{"formula": "Ba₅SiO₄Br₆", "sg": "C2/c, No. 15", "xc": "r2SCAN with spin–orbit coupling", "r²SCAN bandgap including SOC [eV]": 5.14}
{"formula": "Na₂LiPaSe₄", "sg": "P2/m, No. 10", "xc": "r2SCAN with spin–orbit coupling", "r²SCAN bandgap including SOC [eV]": 1.19}
{"formula": "MgAl₂B₂₈", "sg": "Cm, No. 8", "xc": "r2SCAN with spin–orbit coupling", "r²SCAN bandgap including SOC [eV]": 0.61}
{"formula": "Cd₂P₆O₁₇", "sg": "P2₁/c, No. 14", "xc": "r2SCAN with spin–orbit coupling", "r²SCAN bandgap including SOC [eV]": 5.23}
{"formula": "cubic Rb₃Bi", "xc": "r2SCAN with spin–orbit coupling", "r²SCAN bandgap including SOC [eV]": 0.26}
{"formula": "C₆H₁₀Ba₂O₁₂S₂", "sg": "P2₁/m, No. 11", "xc": "r2SCAN with spin–orbit coupling", "r²SCAN bandgap including SOC [eV]": 3.95}
{"formula": "(NH4)2HPO3·H2O", "sg": "P21/c", "xc": "r2SCAN with spin–orbit coupling", "r²SCAN bandgap including SOC [eV]": 6.12}
{"formula": "NH4(HCl)4Cl", "sg": "I41/a", "xc": "r2SCAN with spin–orbit coupling", "r²SCAN bandgap including SOC [eV]": 6.27}
{"formula": "GeOF₂", "sg": "Pnna, No. 52", "xc": "r2SCAN with spin–orbit coupling", "r²SCAN bandgap including SOC [eV]": 4.87}
{"formula": "Ba₄LaTiNb₃O₁₅", "sg": "P3m1, No. 156", "xc": "r2SCAN with spin–orbit coupling", "r²SCAN bandgap including SOC [eV]": 3.16}
{"formula": "Sr₂ZnSb₂", "sg": "Cmc2₁, No. 36", "xc": "r2SCAN with spin–orbit coupling", "r²SCAN bandgap including SOC [eV]": 0.57}
{"formula": "SrSbO₂I", "sg": "Cmcm, No. 63", "xc": "r2SCAN with spin–orbit coupling", "r²SCAN bandgap including SOC [eV]": 3.02}
{"formula": "C14H9CuN6S", "sg": "Ama2", "xc": "r2SCAN with spin–orbit coupling", "r²SCAN bandgap including SOC [eV]": 0.58}
{"formula": "CsSrCuBr₄", "sg": "P2₁/m, No. 11", "xc": "r2SCAN with spin–orbit coupling", "r²SCAN bandgap including SOC [eV]": 2.97}
{"formula": "K₄HfSe₄", "sg": "P4₂/nmc, No. 137", "xc": "r2SCAN with spin–orbit coupling", "r²SCAN bandgap including SOC [eV]": 3.31}
{"formula": "Ba₄AgAuO₆", "sg": "Cmcm, No. 63", "xc": "r2SCAN with spin–orbit coupling", "r²SCAN bandgap including SOC [eV]": 2.24}
{"formula": "A-type Y₂O₃", "xc": "r2SCAN with spin–orbit coupling", "r²SCAN bandgap including SOC [eV]": 4.69, "measured": "Y2O3 (Ia-3): optical gap = 5.61 eV (polycrystal, Tauc analysis of the UV absorption edge)"}
{"formula": "Ba₃Y₂WO₉", "sg": "P3̄m1, No. 164", "xc": "r2SCAN with spin–orbit coupling", "r²SCAN bandgap including SOC [eV]": 2.87}
{"formula": "Ca₃AlN₃", "sg": "Cmcm, No. 63", "xc": "r2SCAN with spin–orbit coupling", "r²SCAN bandgap including SOC [eV]": 0.55}
{"formula": "AlTaO₄", "sg": "Cmmm, No. 65", "xc": "r2SCAN with spin–orbit coupling", "r²SCAN bandgap including SOC [eV]": 2.41}
{"formula": "Ba4Sr2Y3Sb3O18", "sg": "P1", "xc": "r2SCAN with spin–orbit coupling", "r²SCAN bandgap including SOC [eV]": 4.74}
{"formula": "GaGeBr₅", "sg": "Cc, No. 9", "xc": "r2SCAN with spin–orbit coupling", "r²SCAN bandgap including SOC [eV]": 2.60}
{"formula": "CsRb₂Ge₂Cl₇", "sg": "C2/m, No. 12", "xc": "r2SCAN with spin–orbit coupling", "r²SCAN bandgap including SOC [eV]": 1.90}
{"formula": "ZnB₁₂H₁₂", "sg": "P1̄, No. 2", "xc": "r2SCAN with spin–orbit coupling", "r²SCAN bandgap including SOC [eV]": 4.75}